{"compound": "Al2SSe2", "space_group": "I41md", "system": "Cl substituting for S, 1 in 6", "method": "LDA", "remark": "doubtful", "calculated widest gap near the Fermi level [eV]": 1.935}
{"compound": "SO3", "space_group": "P21/c, monoclinic", "system": "Br substituting for O (site 1 of 3), 1 in 24", "method": "LDA", "calculated widest gap near the Fermi level [eV]": 2.105, "calculated gap between filled and empty levels [eV]": 0.445}
{"compound": "β-Li3TaO4", "system": "Ru substituting for Ta, 1 in 4", "method": "r2SCAN+D3(BJ)-ATM", "calculated widest gap near the Fermi level [eV]": 1.739, "calculated gap between filled and empty levels [eV]": 1.739, "expt.": "undoped Li3TaO4 (C2/c): smallest direct gap = 4.85 eV (diffuse reflectance)"}
{"compound": "ordered Ga0.5Al0.5As", "space_group": "Pm, monoclinic", "method": "HSE06", "calculated widest gap near the Fermi level [eV]": 2.022, "calculated gap between filled and empty levels [eV]": 2.022}
{"compound": "LaCu4Ga", "space_group": "F-43m, cubic", "system": "Ni substituting for Cu, 1 in 16", "method": "HSE06", "calculated widest gap near the Fermi level [eV]": 0.265, "calculated gap between filled and empty levels [eV]": 0.000}
{"compound": "Sr3Bi2Se6", "space_group": "R-3m", "system": "neutral Se vacancy (next to 6 Sr), 33-atom cell", "method": "HSE06+D3(BJ)", "remark": "doubtful: the moment doesn't fit the electron count, so bands are partly filled on this k-mesh", "calculated widest gap near the Fermi level [eV]": 0.440, "calculated gap between filled and empty levels [eV]": 0.000, "net spin moment of the cell [μB]": 0.999, "largest spin moment on one atom [μB]": 0.034}
{"compound": "HfI3", "space_group": "P-31m", "system": "neutral I interstitial, 24-atom cell", "method": "HSE06+D3(BJ)", "calculated widest gap near the Fermi level [eV]": 0.230, "calculated gap between filled and empty levels [eV]": 0.000}
{"compound": "Ca2SbAt", "space_group": "R-3m, rhombohedral", "method": "HSE06", "calculated widest gap near the Fermi level [eV]": 1.742, "calculated gap between filled and empty levels [eV]": 1.742}
{"compound": "K2PbHfSe4", "space_group": "P2/m, monoclinic", "method": "HSE06", "calculated widest gap near the Fermi level [eV]": 1.165, "calculated gap between filled and empty levels [eV]": 1.165}
{"compound": "CaSc2MoO6", "space_group": "R3, rhombohedral", "system": "neutral antisite Sc on the Mo sublattice, 40-atom cell", "method": "HSE06", "calculated widest gap near the Fermi level [eV]": 2.006, "net spin moment of the cell [μB]": 5}
{"compound": "Hf2SnS4Se2", "space_group": "Cm, monoclinic", "system": "neutral interstitial Se, 27-atom cell", "method": "HSE06+D3(BJ)", "calculated widest gap near the Fermi level [eV]": 1.249, "calculated gap between filled and empty levels [eV]": 1.249}
{"compound": "Sr5Bi2O2", "space_group": "P4/mmm, tetragonal", "method": "HSE06", "calculated widest gap near the Fermi level [eV]": 1.198, "calculated gap between filled and empty levels [eV]": 1.198}
{"compound": "ordered W0.25Mo0.75S0.5Se1.5", "space_group": "Pmm2, orthorhombic", "method": "HISS", "calculated widest gap near the Fermi level [eV]": 1.312, "calculated gap between filled and empty levels [eV]": 1.312}
{"compound": "rhombohedral BiAlO3", "space_group": "R3c", "system": "Rh substituting for Bi, 1 in 8", "method": "RS-DDH", "calculated widest gap near the Fermi level [eV]": 3.486, "calculated gap between filled and empty levels [eV]": 3.486}
{"compound": "HfTiPtS6", "space_group": "P3m1", "method": "DD-RSH-CAM", "calculated widest gap near the Fermi level [eV]": 1.124, "calculated gap between filled and empty levels [eV]": 1.124}
{"compound": "Cu15IrAl16O32", "space_group": "R-3m", "method": "r2SCAN", "remark": "doubtful", "calculated widest gap near the Fermi level [eV]": 1.504}
{"compound": "wurtzite-kesterite Ag2ZnSiS4", "method": "HSE06", "calculated widest gap near the Fermi level [eV]": 2.928, "calculated gap between filled and empty levels [eV]": 2.928, "expt.": "optical gap = 3.28 eV (at an unstated temperature, by diffuse reflectance spectroscopy)"}
{"compound": "Bi2S2Se", "space_group": "Immm, orthorhombic", "method": "MN15", "calculated widest gap near the Fermi level [eV]": 2.489, "calculated gap between filled and empty levels [eV]": 2.489}
{"compound": "Hf3SiO8", "space_group": "P-43m, cubic", "system": "Sb substituting for Si, 1 in 4", "method": "HISS", "calculated widest gap near the Fermi level [eV]": 3.746, "calculated gap between filled and empty levels [eV]": 1.806, "net spin moment of the cell [μB]": 1, "largest spin moment on one atom [μB]": 0.221}
{"compound": "α-Zn3V2O8", "method": "HSE06", "calculated widest gap near the Fermi level [eV]": 4.507, "calculated gap between filled and empty levels [eV]": 4.507, "expt.": "band gap = 2.96 eV (powder, UV-vis absorption edge with integrating sphere)"}
{"compound": "BaSnF6", "space_group": "Fm-3m, cubic", "system": "neutral F-site vacancy, 32-atom cell", "method": "AM05", "calculated widest gap near the Fermi level [eV]": 2.573, "calculated gap between filled and empty levels [eV]": 0.395}
{"compound": "1T-TiS2", "space_group": "P-3m1", "system": "Ce substituting for Ti, 1 in 9", "method": "HSE06+D3(BJ)", "calculated widest gap near the Fermi level [eV]": 0.773, "calculated gap between filled and empty levels [eV]": 0.773, "expt.": "undoped TiS2 (P-3m1): band gap = 0.2 eV (approximate, degenerate semiconductor)"}
{"compound": "alpha-cristobalite SiO2", "method": "HSE06", "calculated widest gap near the Fermi level [eV]": 7.534, "calculated gap between filled and empty levels [eV]": 7.534, "expt.": "SiO2 (amorphous, fused silica): band gap = 9.0 eV (298 K)"}
{"compound": "Sn3GeO5", "space_group": "P21, monoclinic", "system": "neutral Sn-site vacancy (site 2 of 3), 36-atom cell", "method": "M08-HX", "calculated widest gap near the Fermi level [eV]": 4.495, "calculated gap between filled and empty levels [eV]": 4.495}
{"compound": "MnCr2SnO6", "space_group": "R3, rhombohedral", "method": "DD-r2SCANH", "calculated widest gap near the Fermi level [eV]": 3.086, "calculated gap between filled and empty levels [eV]": 3.086, "largest spin moment on one atom [μB]": 4.335}
{"compound": "cubic Mg2Ge", "system": "Mo substituting for Mg, 1 in 32", "method": "DD-r2SCANH", "remark": "doubtful: the k-mesh, or the interpolation on it, may be too coarse", "calculated widest gap near the Fermi level [eV]": 0.210, "calculated gap between filled and empty levels [eV]": 0.210, "largest spin moment on one atom [μB]": 1.958, "expt.": "undoped Mg2Ge (antifluorite, Fm-3m): band gap = 0.54 eV (298 K, indirect)"}
{"compound": "SnGe5Te6", "space_group": "Pm, monoclinic", "method": "TASK", "calculated widest gap near the Fermi level [eV]": 0.792, "calculated gap between filled and empty levels [eV]": 0.792}
{"compound": "Na2Li2HfO4", "space_group": "C2/m, monoclinic", "system": "neutral O-site vacancy (4-fold site), 27-atom cell", "method": "GW (G0W0 from PBE)", "calculated widest gap near the Fermi level [eV]": 2.695, "calculated gap between filled and empty levels [eV]": 1.748}
{"compound": "karrooite (MgTi2O5)", "system": "vanadium substituting for Mg, 1 in 6", "method": "HSE06", "remark": "doubtful: the moment doesn't fit the electron count, so bands are partly filled on this k-mesh", "calculated widest gap near the Fermi level [eV]": 2.582, "calculated gap between filled and empty levels [eV]": 0.000, "net spin moment of the cell [μB]": 2, "largest spin moment on one atom [μB]": 1.835, "expt.": "undoped MgTi2O5 (Cmcm): band gap = 3.6 eV (298 K)"}
{"compound": "In5Ga2P6As", "space_group": "R3m, rhombohedral", "method": "revPBE0", "calculated widest gap near the Fermi level [eV]": 1.740, "calculated gap between filled and empty levels [eV]": 1.740}
{"compound": "Ba2BiTaO6", "space_group": "R-3, rhombohedral", "system": "Gd substituting for Ba, 1 in 8", "method": "B3LYP", "calculated widest gap near the Fermi level [eV]": 2.110, "calculated gap between filled and empty levels [eV]": 1.553, "net spin moment of the cell [μB]": 8, "largest spin moment on one atom [μB]": 6.879, "expt.": "Ba2BiTaO6 (R-3): band gap = 3.2 eV (film, 40 nm, optical absorption)"}
{"compound": "BaCdP2O7", "space_group": "P-1, triclinic", "method": "DD-RSH-CAM", "calculated widest gap near the Fermi level [eV]": 8.166, "calculated gap between filled and empty levels [eV]": 8.166}